First-principles data

GGA-PBE predicts that orthorhombic HgPtO3 (space group Cmcm) (at 4 GPa) has a calculated band gap of 0.00 eV. GW (G0W0 from PBE) gives hexagonal boron nitride (space group P-6m2) (-2.4% biaxial strain in the (0001) plane) a calculated band gap of 6.14 eV. When unstrained BN (P-6m2) is measured, the optical gap is 6.04 eV (deep-UV cryogenic micro-photoluminescence of the exciton). revPBE gives monoclinic TaVSe5 (space group Pm) a calculated band gap of 0.34 eV. GGA-PBEsol predicts that orthorhombic Al4PSb2As (space group Pmm2) has a calculated band gap of 0.56 eV. GGA-PBE predicts that Cu6FeGeS8 (space group F-43m) has a calculated band gap of 0.00 eV. PBE+D3(BJ) predicts that monoclinic Hf2VS6 (space group C2/m) (+3.6% biaxial strain in the (010) plane) has a calculated band gap of 0.00 eV. HSE06@PBE predicts that rutile MgF2 (space group P42/mnm) (+2% biaxial strain in the (001) plane) has a calculated band gap of 8.97 eV. Measurements on unstrained MgF2 (P42/mnm) find an optical gap of 11.8 eV (single crystal). GGA-PBE predicts that Co3PdFe2 (space group P3m1) has a calculated band gap of 0.00 eV. GGA-PBEsol predicts that rhombohedral InAlN2 (space group R3m) (-0.8% uniaxial strain along [0001]) has a calculated band gap of 0.49 eV. Experimentally, Al0.5In0.5N (alloy, wurtzite, P63mc) has an optical gap of 2.56 eV (film, sputtered on sapphire, degenerate n-type 10^20-10^21 cm-3, Burstein-Moss shifted). GGA-PBE gives Na2CuNbO4 (space group P-6m2) (at 3 GPa) a calculated band gap of 0.00 eV. LAK gives rhombohedral In2PI (space group R-3m) (at 4.5 GPa) a calculated band gap of 0.00 eV. HSE06@PBE predicts that YGaAl2O6 (space group R32) (+2% biaxial strain in the (0001) plane) has a calculated band gap of 3.97 eV. r2SCAN+rVV10 gives beta-hafnium nitride chloride (+1% biaxial strain in the (0001) plane) a calculated band gap of 2.48 eV. When unstrained HfNCl (β, R-3m) is measured, the band gap is 3.5 eV (indirect, approximate). HSE06@PBE predicts that Li2GaAlO4 (space group C2221) has a calculated band gap of 5.52 eV. HSEsol predicts that orthorhombic Y2Sc2InGa2N7 (space group Imm2) (+2% biaxial strain in the (010) plane) has a calculated band gap of 2.03 eV. GLLB-SC predicts that orthorhombic CsTlBrF2 (space group Imm2) (-1% uniaxial strain along [001]) has a calculated band gap of 3.69 eV. r2SCANh predicts that tetragonal SnTi3Se8 (space group P-4) has a calculated band gap of 1.68 eV. MS2 gives SiGeO4 (space group Cmmm) (+1.5% uniaxial strain along [001]) a calculated band gap of 2.93 eV. HSE03 predicts that HfTiNi2Sn2 (space group Pmn21) (+1.5% biaxial strain in the (100) plane) has a calculated band gap of 0.34 eV. GW (G0W0 from PBE) predicts that orthorhombic Ga2Al2AsP3 (space group Fmm2) (+1% uniaxial strain along [010]) has a calculated band gap of 1.95 eV. HSE gives GaAlN2 (space group P3m1) (+1% uniaxial strain along [11-20]) a calculated band gap of 4.16 eV. HSE06@PBE predicts that monoclinic TaNbSe5 (space group Cm) has a calculated band gap of 1.00 eV. rSCAN gives orthorhombic NbW3S8 (space group Pmm2) (at 8 GPa) a calculated band gap of 0.00 eV. GGA-PBEsol gives a two-dimensional structure of ScInNb2S4Se4 (+1% biaxial strain in its plane) a calculated band gap of 0.00 eV.